Computed values

[DFT (r2SCAN)] B13P2 [R-3m], at 8 GPa: computed E_gap = 0.00 eV
[DFT (r2SCAN)] ordered Sn0.5Si0.5O2 [P-6m2, #187]: electron effective mass m* = 0.56 m_e
[DFT-PBE] Ru2HfSrGe2 [Pmn21, #31], uniaxially strained by +2% along [010], zero transverse strain: avg. NN distance rNN = 2.622 Å, shortest center-to-vertex distance in the Ru coordination polyhedron = 2.501 Å, longest Ru–neighbour distance in the first coordination sphere = 3.201 Å
[DFT (LDA)] Bi5SbTe9, 2D slab, biaxially strained in plane by -1%: ionization potential = 5.40 eV
[DFT (r2SCAN)] NiNaKF4 [Fmm2, #42], at 7.5 GPa: electron effective mass m* = 5.03 m_e
[DFT-PBE] Sn2Rb2Cl3I3 [Pmmm, #47], at 0.5 GPa: average volume per atom = 41.1 Å^3/atom
[PET-OMAD-S (machine-learned potential)] copper [Fm-3m, #225], at 9 GPa: average volume per atom = 10.7 Å^3/atom; vs measured: Cu (Fm-3m) at ambient pressure: volume = 11.81 Å³/atom (diffraction)
[CHGNet 0.3.0 (machine-learned potential)] tantalum disulfide, 2D slab: wavenumber of the lowest-lying optical phonon at the Brillouin zone centre (negative if imaginary) = 150.4 cm-1
[HSE06@PBE] GaAl3O6 [R-3]: computed E_gap = 6.30 eV; vs measured: GaAl3O6 (alloy, R-3c): band gap = 7.88 eV (film, XPS energy-loss onset)
[PET-MAD-S 1.6+D3(BJ) (machine-learned potential)] Sn3N4 [P31c]: formation enthalpy = 0.15 eV/atom
[DFT (LDA)] 1T-tantalum diselenide [P-3m1, #164] (remark: without LO-TO splitting): highest phonon wavenumber at q = 0 (without LO–TO splitting) = 271 cm-1
[PET-MAD-S 1.6+D3(BJ) (machine-learned potential)] Ga4TeSe2S [R3m, #160], -2.25% uniaxial deformation along [11-20]: ΔE vs. the undeformed cell = 3.460 meV atom⁻¹, uniaxial stress (tension positive) = -2.044 GPa
[DFT-PBE] Ni3Mn3SbP2 [P-6, #174], (0001) in-plane biaxial strain of -1.2%: average volume per atom = 12.6 Å^3/atom
[rSCAN] TaHf2ScO8 [I-4, #82] (remark: doubtful): reciprocal of the direction-averaged inverse hole effective mass = 1.723 m_e
[PET-OMat-S (machine-learned potential)] cubic perovskite strontium molybdate(IV): wavenumber of the lowest-lying optical phonon at the Brillouin zone centre (negative if imaginary) = 77.54 cm-1
[PBE+D3(BJ)] Mo2W2SSe7 [Cm, #8], (100) in-plane biaxial strain of +1.5% (remark: doubtful): electron effective mass m* = 0.55 m_e
[GW (G₀W₀@PBE)] SnGe3SSe3 [Pm, #6], uniaxially strained by +3.6% along [010], zero transverse strain: computed direct band gap = 1.150 eV
[DFT (r2SCAN)] ZnSnSe2 [R-3m, #166]: average volume per atom = 22.8 Å^3/atom
[GW (G₀W₀@PBE)] Sn2PtS4Se2 [P3m1], at 1 GPa: computed direct band gap = 1.700 eV
[HSE06@PBE] ordered Hf0.5Zr0.5O2 [Pc, #7], (001) in-plane biaxial strain of -1.6%: computed direct band gap = 6.219 eV
[DFT (r2SCAN)] TaSi2CGe2 [P3m1, #156], at 12 GPa: computed E_gap = 0.00 eV
[PBEsol+D3(BJ)] CdZnCl4 [C2/m], +1.5% shear strain between [010] and [001]: computed direct band gap = 3.978 eV
[WC] Fe6PtNi [P4/mmm], +2% biaxial strain in the (001) plane: electronic DOS in a window of about ±0.2 eV centered on the Fermi energy = 1.020 states/eV per atom, spin polarisation in the vicinity of the Fermi level = -58.71 %, largest atomic spin magnetic moment = 2.709 Bohr magnetons
[DFT-PBEsol] Pd2Pt2GeSi3 [Pm, #6]: average volume per atom = 15.1 Å^3/atom